Computed values

OFR2, Reuss's bound, as under hydrostatic pressure run on β-gallium(II) sulfide finished: bulk elastic modulus = 15 GPa [experiment: bulk modulus 37 GPa]
SCAN run on layered perovskite distrontium ruthenate in I4/mmm finished: bulk elastic modulus = 154 GPa
HSE run on szomolnokite (FeSO4·H2O) in C2/c finished: bulk elastic modulus = 48 GPa [experiment: bulk modulus 45 GPa (high-pressure diffraction)]
PET-OMat, Reuss's bound at 300 K, on a structure that the potential relaxed and DFT didn't run on NaCl-type lanthanum monotelluride finished: bulk elastic modulus = 51 GPa [experiment: bulk modulus 60.6 GPa]
r²SCAN run on CsCl-type LaAg in Pm-3m finished: bulk elastic modulus = 55 GPa [experiment: bulk modulus 48.9 GPa (270 K, from measured elastic constants)]
r²SCAN run on PbF2 in Fm-3m finished: bulk elastic modulus = 77 GPa [experiment: bulk modulus 61.07 GPa (fluorite, single crystal, 300 K, adiabatic, ultrasonic pulse)]
PET-MAD, Reuss's bound at 300 K, on a structure that the potential relaxed and DFT didn't run on zinc blende cuprous chloride in F-43m finished: bulk elastic modulus = 56 GPa [experiment: bulk modulus 39.3 GPa (sphalerite)]
r²SCANh run on zinc blende aluminium phosphide in F-43m finished: bulk elastic modulus = 92 GPa [experiment: bulk modulus 95 GPa]
DFT-LDA run on hcp Hf in P63/mmc finished: bulk elastic modulus = 120 GPa [experiment: bulk modulus 116.7 GPa (hcp (alpha), 300 K, high-pressure XRD)]
vdW-DF-cx run on α-bismuth(III) telluride finished: bulk elastic modulus = 32 GPa [experiment: bulk modulus 32.5 GPa (alpha, rhombohedral tetradymite)]
r²SCAN+rVV10 run on alpha-PbAlO(BO3) finished: bulk elastic modulus = 93 GPa
PBE+D3 run on cubic RbBH4 in F-43m finished: bulk elastic modulus = 14 GPa [experiment: RbBH4 (Fm-3m): bulk modulus 14.5 GPa]
rVV10 run on K2Cd(CN)4 in Fd-3m finished: bulk elastic modulus = 19 GPa
LAK run on titanium tin carbide MAX phase in P63/mmc finished: bulk elastic modulus = 141 GPa [experiment: bulk modulus 152 GPa (211 MAX phase, hexagonal, powder, 300 K, high-pressure synchrotron XRD in DAC)]
LAK run on cubic rubidium calcium fluoride finished: bulk elastic modulus = 60 GPa [experiment: bulk modulus 50 GPa (295 K, high-pressure neutron powder diffraction)]
PBEsol, Reuss's bound at 300 K, on the crystal relaxed again in that run on rock salt europium(II) telluride finished: bulk elastic modulus = 37 GPa [experiment: bulk modulus 40 GPa (298 K)]